Simulation summary

With PBEsol+D3(BJ), we obtain for monoclinic Ga15Al9Se12P2S10 (space group Cm, monoclinic) (far configuration) (remark: doubtful: it includes the strain energy of another functional's geometry) an interaction energy of the pair (negative for attraction) of -0.218 eV.

Calculations on a Nb_W center in hexagonal Hf2W2C3Si (space group P63/mmc, hexagonal) (25% Nb doping) with LAK yield a density of states within about 0.4 eV of the Fermi level of 0.323 states/eV per atom.

With HSEsol, we obtain for triclinic Rb2AgPS4 (space group P-1, triclinic) a theoretical smallest direct gap of 3.393 eV. As measured, it has a band gap of 2.6 eV (298 K, diffuse reflectance).

Calculations on a Mg_Y^{0} center in trigonal Mg3Y3Au2Cu (space group P31m, trigonal) (27-atom supercell, elemental reference states) with PBEsol yield a defect formation energy of 0.73 eV.

With HSE06, we obtain for Zr substituting for Nb (site 2 of 3) in Nb5Cr (space group Cmmm) (10% Zr) a density of states within about 0.4 eV of the Fermi level of 0.962 states/eV per atom.

With PBEsol, we obtain for In substituting for Pb in BaPbTi2O6 (space group Amm2) (1 in 4) (remark: doubtful: it relaxed to a cell whose proportions differ from the given one's by over 8%) a net spin moment of the cell of 1 μB and a largest spin moment on one atom of 0.249 μB.

Calculations on W substituting for Si in TaSi2 (space group P3212) (1 in 18) with r²SCAN+SOC yield a density of states within about 0.4 eV of the Fermi level of 0.311 states/eV per atom.

With PBEsol, we obtain for a v_O^{0} center in tetragonal La2Sc2In2O (space group I4/mmm, tetragonal) (periodic cell with 35 atoms) a density of states within about 0.4 eV of the Fermi level of 0.788 states/eV per atom.

Calculations on the (100) surface of Y2Pd2Au (space group P4/mbm) (14.8 Å film) with rMS-RPBEl yield a work function of 3.18 eV.

With LDA, we obtain for a (100) slab of tetragonal dihafnium silicide (space group I4/mcm, tetragonal) (6.5 Å thick film) a density of states within about 0.2 eV of the Fermi level of 0.812 states/eV per atom.

With HSE06, we obtain for a (010) slab of monoclinic InAlPSb (space group Cc, monoclinic) (17.0 Å thick film) a surface energy of 0.62 J/m2.

With PBEsol, we obtain for an As_O center (site 3 of 4) in monoclinic SrBi2O4 (space group C2/m, monoclinic) (substitution level 1/16) (remark: doubtful: it includes the strain energy of another functional's geometry) a substitution energy of 4.49 eV.

With vdW-DF3-opt2, we obtain for a (101) slab of tetragonal Y5Sc4Rh4 (space group I4/m, tetragonal) (11.8 Å thick film) a density of states within about 0.2 eV of the Fermi level of 0.964 states/eV per atom.

Calculations on a Ta_Zr center in orthorhombic ZrGeSSe3 (space group Cmc21, orthorhombic) (substitution level 1/6) with r²SCAN+D3(BJ) yield a net spin moment of the cell of 1 μB and a largest spin moment on one atom of 0.483 μB.

With r2SCAN, we obtain for IrNi7 (space group Fm-3m) a density of states within about 0.4 eV of the Fermi level of 1.174 states/eV per atom, a spin polarisation near the Fermi level of -60.48 % and a largest spin moment on one atom of 0.925 μB.

With r2SCAN, we obtain for a Pd_In^{0} center (site 3 of 3) in tetragonal PdIn6 (space group P4/mmm, tetragonal) (periodic cell with 28 atoms) a mean outward shift of the defect site's first shell of neighbours of 0.186 Å and a largest shift of a host atom of 0.515 Å.

Calculations on a 2D slab of monoclinic tungsten(VI) dichloride dioxide (space group Cc, monoclinic) (1L nanosheet) with HSE06 yield a theoretical smallest direct gap of 3.388 eV. When bulk WO2Cl2 (Cc) is measured, the band gap is 2.8 eV (UV-vis diffuse reflectance).

Calculations on Ba substituting for K in KBrF4 (space group I4/mcm) (1 in 4) with PBEsol yield a net spin moment of the cell of 1 μB and a largest spin moment on one atom of 0.177 μB.

Calculations on a v_Bi^{0} center in tetragonal Sc5Ni2Bi (space group I4/mcm, tetragonal) (periodic cell with 32 atoms) with PBEsol+DMFT yield a largest lasting moment of a d shell in the paramagnet of 0.040 μB and a largest instantaneous moment of a d shell of 1.025 μB.

With r2SCAN, we obtain for a Sr_i^{0} center in trigonal BaSrAl4O8 (space group P-31m, trigonal) (42-atom supercell, elemental reference states) a defect formation energy of 5.43 eV.

Calculations on a v_Te^{0} center in tetragonal UGeTe (space group I4/mmm, tetragonal) (periodic cell with 30 atoms) with PBEsol yield a density of states within about 0.4 eV of the Fermi level of 2.152 states/eV per atom, a spin polarisation near the Fermi level of 76.09 %, a net spin moment of the cell of 20.22 μB and a largest spin moment on one atom of 1.891 μB.

Calculations on a (110) slab of cubic TiVRuSn (space group F-43m, cubic) (6.7 Å thick film) with PBEsol yield a net moment of 0.63 μB/atom.

With HSE06, we obtain for hexagonal CaY2Cu6 (space group P6/mmm, hexagonal) a density of states within about 0.4 eV of the Fermi level of 0.483 states/eV per atom.

Calculations on Ir4Sb3AsTe4 (space group P1) with MACE-MPA-0 (machine-learned potential) yield an energy of formation of -0.41 eV/atom.

With HSE06, we obtain for monoclinic Sr4PBr5 (space group C2/m, monoclinic) an energy of formation of -2.13 eV/atom.

With LDA, we obtain for BaPt2P2 (space group I4/mmm) a density of states within about 0.4 eV of the Fermi level of 0.442 states/eV per atom.

With HSE06, we obtain for a H_O center in β-beryllium oxide (substitution level 1/32) (remark: doubtful: it includes the strain energy of another functional's geometry) a substitution energy of 9.18 eV.

Calculations on BaPt2Cu2Au (space group Cccm) with LDA yield a density of states within about 0.4 eV of the Fermi level of 0.415 states/eV per atom.

Calculations on a film, in (100) orientation, of SrInN (~10 Å thick, indexed on the ordered crystal's axes, outermost In replaced by Tl) with rev-vdW-DF2 yield a density of states within about 0.2 eV of the Fermi level of 0.311 states/eV per atom.

With PBEsol, we obtain for rhombohedral CdHg3SeS3 (space group R3m, rhombohedral) an energy of mixing from CdHg3Se4 and CdHg3S4 in the P-43m structure of 3.886 meV/atom.

With r²SCAN+rVV10, we obtain for a F_O center (4-fold site) in cubic manganese pyroantimonate (space group Fd-3m, cubic) (substitution level 1/28) (remark: not the ground state; doubtful: the moment doesn't fit the electron count, so bands are partly filled on this k-mesh) a net spin moment of the cell of 40.09 μB and a largest spin moment on one atom of 4.444 μB.

Calculations on monoclinic Sr6Te3S2Se (space group C2, monoclinic) with HSE06 yield a mean distance from S to its 6 nearest neighbours of 3.125 Å and a mean distance from Te to its 6 nearest neighbours of 3.283 Å.